Computed values

When Al7As4Sb3 (alloy, F-43m) is measured, the band gap is 1.64 eV (film, photocurrent spectrum).
Task: estimate the HSE06 result for Al7As4Sb3 [#160] (in the Al7P4Sb3 lattice).
Answer: calculated electronic band gap 1.09 eV

Task: estimate the HSE06 result for NiCu2 [#63] (in the Cu2Al lattice).
Answer: calculated electronic band gap 0.00 eV

Task: estimate the HSE06 result for GaTlLi2S4 [#82] (in the Li2TlGaSe4 lattice).
Answer: calculated electronic band gap 2.46 eV

As measured, unstrained NbCuO3 (C2/m) has a band gap of 2.0 eV.
Task: estimate the PBEsol result for NbCuO3 [#12] (biaxially strained by +1.6% in the (001) plane).
Answer: calculated electronic band gap 1.01 eV

Task: estimate the HLE17 result for AlCoRuHf [#216] (in the HfRuIrAl lattice).
Answer: calculated electronic band gap 0.00 eV

Task: estimate the HSE06 result for Zn4Pt6MoNb [#139].
Answer: calculated electronic band gap 0.00 eV

Q: What does r²SCAN0 give for KGdTe2 [R-3m] (+1.6% uniaxial strain along [0001], other dimensions held)?
A: The calculated electronic band gap is 2.52 eV.

Q: What does r²SCAN0 give for Zn2MgS3 [#119] (strained +1.5% in shear between [001] and [110])?
A: The calculated electronic band gap is 4.62 eV.